Computed values

CuMn3Br8 (C2/m) was studied in r²SCAN+rVV10, where its theoretical band gap equals 0.0 eV.
Cd2ZnSe2S (Cm) was studied in HSE06, where its theoretical band gap equals 1.9 eV.
ordered Sc0.5Ga0.5N (Pmc21) was studied in HSE06, where its theoretical band gap equals 3.6 eV.
Measurements on Cu2MgSnS4 (I-4) find a band gap of 1.55 eV (film, optical absorption). kesterite-type copper magnesium tin sulfide was studied in r²SCAN+rVV10, where its theoretical band gap equals 0.7 eV.
Within r²SCAN+rVV10, BiScTe3 (R3m) (remark: without spin-orbit coupling) is found to have a theoretical band gap of 1.0 eV.
InSiTe3 (P-31m) was studied in r²SCAN+rVV10, where its theoretical band gap equals 0.7 eV.
Measurements on YCuTe2 (low-temperature trigonal, P-3m1) find a band gap of 0.6 eV (ceramic). YCuTe2 (P2/m) was studied in HSE06, where its theoretical band gap equals 0.8 eV.
Within HSE06, Er5CuS4 (I4/m) (remark: 4f levels left out) is found to have a theoretical band gap of 0.0 eV.
TlAgSe (Pnma) was studied in r²SCAN+rVV10, where its theoretical band gap equals 0.8 eV.
Cd3Te2S (Cc) was studied in HSE06, where its theoretical band gap equals 1.5 eV.
Within r2SCAN, Sc7Ru2Te2 (Imm2) is found to have a theoretical band gap of 0.0 eV.
AgGa2AsTe2 (I-4m2) was studied in HSE06, where its theoretical band gap equals 0.7 eV.
Measurements on ZrSe2 (P-3m1) find a band gap of 1.1 eV (1T). Within HSE06, 1T-ZrSe2 (P-3m1) is found to have a theoretical band gap of 1.1 eV.
Sr2PrSbO6 (Fm-3m) was studied in HSE06 (remark: 4f levels left out), where its theoretical band gap equals 5.1 eV.
Within r²SCANh, cubic spinel zinc gallium oxide is found to have a theoretical band gap of 4.2 eV.
Within HSE06, KLaTe2 (R-3m) is found to have a theoretical band gap of 2.2 eV.
When GaAl2N3 (alloy, P63mc) is measured, the band gap is 4.87 eV (film, optical transmittance and reflectance). Within r²SCANh, GaAl2N3 (Cm) is found to have a theoretical band gap of 4.7 eV.
Measurements on Ag2CdGeS4 (Pna21) find a band gap of 2.32 eV (UV/vis/NIR diffuse reflectance). Within r2SCAN, Ag2CdGeS4 (I-4) is found to have a theoretical band gap of 1.3 eV.
Within HSE06, Sr3DyRhO6 (R-3c) (remark: 4f levels left out) is found to have a theoretical band gap of 4.1 eV.
Within GW (G0W0 from r²SCAN), jervisite (NaScSi2O6) is found to have a theoretical band gap of 8.7 eV.
Within r2SCAN, Cu6ZnGe (P-6m2) is found to have a theoretical band gap of 0.0 eV.
Within DD-r²SCANH with spin-orbit coupling, chalcopyrite BeGeAs2 is found to have a theoretical band gap of 1.2 eV.
Cd4OS3 (Pmn21) was studied in HSE06, where its theoretical band gap equals 1.8 eV.
Within r²SCAN+rVV10, scandium oxysulphide (Sc2O2S) (P63/mmc) is found to have a theoretical band gap of 2.4 eV.
Within r²SCANh, Ba4Nb2WO12 (R3m) is found to have a theoretical band gap of 4.1 eV.
Within HSE06, defect chalcopyrite zinc gallium sulfide is found to have a theoretical band gap of 3.5 eV.
In experiments on GeI2 (P-3m1), the band gap is 2.59 eV (optical measurement). CdI2-type germanium(II) iodide (start: r²SCAN) was studied in GW (G0W0 from r²SCAN), where its theoretical band gap equals 2.8 eV.
Within HSE06, Cs2AgNdBr6 (Fm-3m) (remark: 4f levels left out) is found to have a theoretical band gap of 4.6 eV.
BaPd2O4 (I41/a) was studied in r2SCAN, where its theoretical band gap equals 0.0 eV.
Within r²SCAN+rVV10, GeSi2Te6 (C2/c) is found to have a theoretical band gap of 0.6 eV.
Ca2GaSbN4 (Pmn21) was studied in HSE06, where its theoretical band gap equals 2.1 eV.
orthorhombic La2CoO4 was studied in r2SCAN, where its theoretical band gap equals 1.3 eV.